Task: estimate the GGA-PBEsol result for zinc-blende GaAs (F-43m).
Answer: volume 23.2 Å³ per atom
Experimentally, GaAs (F-43m) has a volume of 22.59 Å³/atom (diffraction).

Q: What does SevenNet-0 (machine-learned potential) give for CrMoN2 (P3m1, trigonal) (periodic 2/2 multilayer)?
A: The bulk modulus is 310 GPa.

Task: estimate the SevenNet-l3i5 (machine-learned potential) result for CoCuPtTi (Pmmm, orthorhombic).
Answer: energy of formation -0.43 eV per atom

Task: estimate the MACE-MPA-0+D3(BJ) (machine-learned potential) result for a 2D slab of S2W.
Answer: energy of formation -0.86 eV per atom

Q: What does GGA-PBE give for Br3Ca2Cl3Cs2 (P-6m2, hexagonal) (periodic 1/1 multilayer)?
A: The volume is 37.8 Å³ per atom.

Q: What does SevenNet-0 (machine-learned potential) give for GeMgNa2O4 (C2/m, monoclinic)?
A: The bulk modulus is 108 GPa.

Q: What does GGA-PBE give for Co6FeMn (Pmm2, orthorhombic) (periodic 1/1 multilayer) (remark: doubtful)?
A: The density of states within about 0.4 eV of the Fermi level is 1.276 states/eV per atom, the spin polarisation near the Fermi level is -23.92 % and the largest spin moment on one atom is 2.408 μB.

Q: What does GGA-PBEsol give for In2PSb (P-4m2)?
A: The highest zone-centre vibration of the computed cell is 275.2 cm⁻¹.

Q: What does LDA give for CoNi3Si8 (C2/m, monoclinic)?
A: The calculated band gap is 0.00 eV.

Q: What does rSCAN give for a 2D slab of Bi2MnTe4 (two monolayers stacked with a 180° twist, tellurium above bismuth)?
A: The largest spin moment on one atom is 4.330 μB.

Task: estimate the HSE result for a 2D slab of MoSSe (bilayer, parallel stacking, Se over Mo).
Answer: calculated band gap 1.31 eV

Task: estimate the PET-MAD-S 1.6+D3(BJ) (machine-learned potential) result for a 2D slab of ordered In0.5Ga0.5S (parallel-stacked bilayer with S in the hollow position).
Answer: binding energy of the two layers 0.302 J/m²

Task: estimate the GGA-PBE result for CuNi (P4/nmm) (2 + 2 superlattice).
Answer: net moment 0.18 μB per atom

Task: estimate the LDA result for Sc2AlN3 (Immm).
Answer: hole mass (harmonic mean over directions) 0.388 m_e

Task: estimate the r²SCAN result for As3Ga2In2P (R3m, rhombohedral).
Answer: calculated band gap 0.00 eV

Task: estimate the GGA-PBE result for CoNiPd (P3m1).
Answer: volume 12.6 Å³ per atom

Task: estimate the GGA-PBE result for LuO3Y (P-3m1, trigonal) (periodic 2/2 multilayer).
Answer: bulk modulus 147 GPa

Task: estimate the LDA result for a 2D slab of Sb2SeTe2 (remark: doubtful).
Answer: ionization potential 4.97 eV

Q: What does SevenNet-l3i5 (machine-learned potential) give for GeZrO4 (Pc)?
A: The energy of formation is -2.44 eV per atom.

Task: estimate the r²SCAN+D3(BJ) result for a 2D slab of GaInSSe (bilayer, parallel stacking, Se over S).
Answer: calculated band gap 1.76 eV

Q: What does r²SCAN give for GeN2OSi (Cm, monoclinic) (periodic 1/1 multilayer)?
A: The calculated band gap is 4.18 eV.

Task: estimate the r²SCAN result for AgK2P (Cmcm, orthorhombic).
Answer: energy of formation -0.45 eV per atom

Q: What does PET-OMAD-S (machine-learned potential) give for AlGaN6Y4 (P-3m1, trigonal) (periodic 2/2 multilayer)?
A: The energy of formation is -1.38 eV per atom.

Q: What does MS2 give for Mg4S2TeSe (R3m) (1 + 1 superlattice) (remark: doubtful: it includes the strain energy of another functional's geometry)?
A: The energy of formation is -1.31 eV per atom.